Ag₃Cu₃Sn₂ (Pm), +2% uniaxial strain along [100] by GGA-PBE -> a-axis length 5.043 angstrom, b-axis lattice constant 4.492 angstrom, lattice parameter c 6.085 angstrom, ρ 9.059 g/cm3, average nearest-neighbor distance 2.736 angstrom, d_min(Ag–first shell) 2.738 angstrom
ScIn₂AlO₆ (R3) by GGA-PBEsol -> a-axis length 5.280 angstrom, lattice parameter c 14.06 angstrom, ρ 5.835 g/cm3, average nearest-neighbor distance 1.987 angstrom
Ta6MnCoC8 (C2/m) by GGA-PBEsol -> a-axis length 11.99 angstrom, b-axis lattice constant 4.399 angstrom, lattice parameter c 6.350 angstrom, ρ 13.33 g/cm3, average nearest-neighbor distance 1.871 angstrom, lattice angle β of the conventional cell 105.4 degrees
Ba₃CdTa₂O₉ (P-3m1), +0.75% biaxial strain in the (0001) plane by GGA-PBE -> a-axis length 5.995 angstrom, lattice parameter c 7.316 angstrom, ρ 7.513 g/cm3, average nearest-neighbor distance 2.206 angstrom, d_min(Ba–first shell) 2.944 angstrom, longest Ba bond length in the first coordination shell 3.034 angstrom; vs experimental value: unstrained Ba3CdTa2O9 (P-3m1): a = 5.88, c = 7.21 Å (powder XRD)
SrPbTi₂O₆ (Pmm2), at 8 GPa by GGA-PBE -> a-axis length 3.891 angstrom, b-axis lattice constant 7.791 angstrom, lattice parameter c 3.940 angstrom, ρ 6.764 g/cm3, average nearest-neighbor distance 2.043 angstrom, d_min(Ti–first shell) 1.848 angstrom
AlB₃N₄ (Imm2), at 3 GPa by PBE+D3(BJ) -> a-axis length 2.630 angstrom, b-axis lattice constant 11.91 angstrom, lattice parameter c 4.695 angstrom, ρ 2.607 g/cm3, average nearest-neighbor distance 1.495 angstrom, d_min(Al–first shell) 1.656 angstrom
monoclinic Ag₃VO₄ by PBE+U -> a-axis length 10.50 angstrom, b-axis lattice constant 5.118 angstrom, lattice parameter c 10.25 angstrom, lattice angle β of the conventional cell 116.5 degrees; vs experimental value: a = 10.188, b = 4.975, c = 10.201 Å (single crystal, 153 K, single-crystal X-ray diffraction, on the paper's own axes)
InGa₄AlSb₆ (Cm) by r²SCAN -> a-axis length 14.57 angstrom, b-axis lattice constant 4.402 angstrom, lattice parameter c 12.41 angstrom, ρ 5.311 g/cm3, average nearest-neighbor distance 2.669 angstrom, lattice angle β of the conventional cell 115.2 degrees
rock-salt SrSe (Fm-3m) by GGA-PBE -> a-axis length 6.301 angstrom, ρ 4.423 g/cm3, average nearest-neighbor distance 3.151 angstrom; vs experimental value: a = 6.24 Å (NaCl type), density 4.54 g/cm³
NbWO₅ (I4mm), at 6 GPa by GGA-PBE -> a-axis length 5.251 angstrom, lattice parameter c 9.055 angstrom, ρ 4.745 g/cm3, average nearest-neighbor distance 1.858 angstrom, d_min(Nb–first shell) 1.882 angstrom, longest Nb bond length in the first coordination shell 1.931 angstrom
ZrS₂ (P-3m1), -2.25% biaxial strain in the (0001) plane by PBE+D3(BJ) -> a-axis length 3.552 angstrom, lattice parameter c 5.763 angstrom, ρ 4.097 g/cm3, average nearest-neighbor distance 2.540 angstrom, d_min(S–first shell) 2.540 angstrom, longest S bond length in the first coordination shell 2.540 angstrom; vs experimental value: unstrained ZrS2 (C6 (CdI2 type), P-3m1): density 3.87 g/cm³ (298 K); unstrained ZrS2 (CdI2 type, P-3m1): a = 3.67, c = 5.84 Å
Sr₂CoGeSi₂ (Fmmm) by GGA-PBE -> a-axis length 8.242 angstrom, b-axis lattice constant 9.453 angstrom, lattice parameter c 14.28 angstrom
Hf2Zr2C3N (R-3m) by GGA-PBE -> a-axis length 3.293 angstrom, lattice parameter c 32.18 angstrom, ρ 9.714 g/cm3, average nearest-neighbor distance 2.308 angstrom, d_min(Hf–first shell) 2.313 angstrom, longest Hf bond length in the first coordination shell 2.350 angstrom
FeMoSi₂ (P2₁), +1% biaxial strain in the (001) plane by GGA-PBEsol -> a-axis length 4.699 angstrom, b-axis lattice constant 4.669 angstrom, lattice parameter c 4.636 angstrom, ρ 6.792 g/cm3, average nearest-neighbor distance 2.334 angstrom, d_min(Mo–first shell) 2.440 angstrom
rock-salt PbTe by GGA-PBEsol -> a-axis length 6.444 angstrom, ρ 8.312 g/cm3, average nearest-neighbor distance 3.222 angstrom, d_min(Pb–first shell) 3.222 angstrom, longest Pb bond length in the first coordination shell 3.222 angstrom; vs experimental value: a = 6.452 Å (cubic, 298 K), density 8.16 g/cm³ (altaite, 293 K)
CoNi₃GeSi₃ (Pm) by GGA-PBEsol -> a-axis length 5.202 angstrom, b-axis lattice constant 3.256 angstrom, lattice parameter c 5.687 angstrom, ρ 6.755 g/cm3, average nearest-neighbor distance 2.269 angstrom, lattice angle β of the conventional cell 90.05 degrees
Hf3ZrO8 (P-42m), +0.8% biaxial strain in the (001) plane by GGA-PBE -> a-axis length 5.142 angstrom, lattice parameter c 5.234 angstrom, ρ 9.054 g/cm3, average nearest-neighbor distance 2.082 angstrom, d_min(Zr–first shell) 2.087 angstrom, longest Zr bond length in the first coordination shell 2.087 angstrom
Cu₂ZnSnO₄ (P-3m1) by GGA-PBEsol -> a-axis length 3.247 angstrom, lattice parameter c 11.44 angstrom, ρ 5.963 g/cm3, average nearest-neighbor distance 1.886 angstrom, d_min(O–first shell) 1.761 angstrom, longest O bond length in the first coordination shell 1.875 angstrom
Hf₂Zr₂Se₅Te₃ (Pm), -1.2% biaxial strain in the (100) plane by PBE+D3(BJ) -> a-axis length 9.166 angstrom, b-axis lattice constant 3.723 angstrom, lattice parameter c 8.996 angstrom, ρ 7.130 g/cm3, average nearest-neighbor distance 2.712 angstrom, d_min(Zr–first shell) 2.662 angstrom
LaNi₂Si (R-3m) by r²SCAN -> a-axis length 3.987 angstrom, lattice parameter c 15.10 angstrom, ρ 6.815 g/cm3, average nearest-neighbor distance 2.509 angstrom, d_min(Si–first shell) 2.349 angstrom, longest Si bond length in the first coordination shell 2.349 angstrom; vs experimental value: a = 4.026, c = 15.066 Å (SrCu2Ga type, rhombohedral, single crystal, 300 K, hexagonal setting, single-crystal XRD)
WNi (P4/mmm) by r²SCAN -> a-axis length 2.654 angstrom, lattice parameter c 3.729 angstrom, ρ 15.34 g/cm3, average nearest-neighbor distance 2.645 angstrom, d_min(Ni–first shell) 2.645 angstrom, longest Ni bond length in the first coordination shell 2.654 angstrom
Co₇Hg₅C₃ (Pmma) by GGA-PBE -> a-axis length 10.79 angstrom, b-axis lattice constant 2.752 angstrom, lattice parameter c 13.34 angstrom
Hf₂Sn₂S₇Te (Cm), at 4 GPa by r²SCAN -> a-axis length 12.58 angstrom, b-axis lattice constant 7.275 angstrom, lattice parameter c 7.220 angstrom, ρ 5.742 g/cm3, average nearest-neighbor distance 2.538 angstrom, d_min(Te–first shell) 2.795 angstrom
Sr3Co4Sb4 (Fmm2) by GGA-PBE -> a-axis length 11.17 angstrom, b-axis lattice constant 11.20 angstrom, lattice parameter c 7.910 angstrom
LiErV (P63mc) by GGA-PBE -> a-axis length 9.290 angstrom, lattice parameter c 6.778 angstrom
Li₄Rh₃CoO₈ (P-1) by PBE+U -> a-axis length 5.090 angstrom, b-axis lattice constant 5.276 angstrom, lattice parameter c 6.095 angstrom
In₄GaAlSb₆ (Cm) by GGA-PBEsol -> a-axis length 19.66 angstrom, b-axis lattice constant 4.525 angstrom, lattice parameter c 9.063 angstrom, ρ 5.446 g/cm3, average nearest-neighbor distance 2.727 angstrom, lattice angle β of the conventional cell 103.4 degrees
NbMoNi₄Al₂ (P4/mmm) by GGA-PBEsol -> a-axis length 4.153 angstrom, lattice parameter c 5.900 angstrom, ρ 7.792 g/cm3, average nearest-neighbor distance 2.538 angstrom, d_min(Mo–first shell) 2.529 angstrom, longest Mo bond length in the first coordination shell 2.529 angstrom
alpha-rhombohedral B, -0.75% uniaxial strain along [1-100] by r²SCAN -> a-axis length 4.875 angstrom, lattice parameter c 12.52 angstrom, ρ 2.496 g/cm3, average nearest-neighbor distance 1.718 angstrom, d_min(B–first shell) 1.666 angstrom, longest B bond length in the first coordination shell 2.025 angstrom; vs experimental value: unstrained B (phase not stated): density 2.34 g/cm³ (at STP); unstrained B (α-rhombohedral, R-3m): a = 4.908, c = 12.567 Å (hexagonal cell)
Cs6OCl4 (R-3c), -1.6% uniaxial strain along [11-20] by GGA-PBEsol -> a-axis length 13.12 angstrom, lattice parameter c 16.57 angstrom, ρ 3.891 g/cm3, average nearest-neighbor distance 3.042 angstrom, d_min(O–first shell) 2.804 angstrom, longest O bond length in the first coordination shell 2.819 angstrom; vs experimental value: unstrained Cs6OCl4 (R-3c): a = 13.247, c = 16.58 Å (diffraction)
Pt2PdNiSi4 (Pm), -2% biaxial strain in the (100) plane by GGA-PBEsol -> a-axis length 5.559 angstrom, b-axis lattice constant 3.453 angstrom, lattice parameter c 5.754 angstrom, ρ 10.04 g/cm3, average nearest-neighbor distance 2.357 angstrom, d_min(Si–first shell) 2.322 angstrom
BaPdF4 (I4/mcm), -0.75% biaxial strain in the (110) plane by GGA-PBE -> a-axis length 6.281 angstrom, lattice parameter c 10.93 angstrom, ρ 4.925 g/cm3, average nearest-neighbor distance 2.115 angstrom, d_min(Pd–first shell) 1.997 angstrom, longest Pd bond length in the first coordination shell 1.999 angstrom; vs experimental value: unstrained BaPdF4 (KBrF4 type, I4/mcm): a = 6.12, c = 10.981 Å, density 5.16 g/cm³ (X-ray)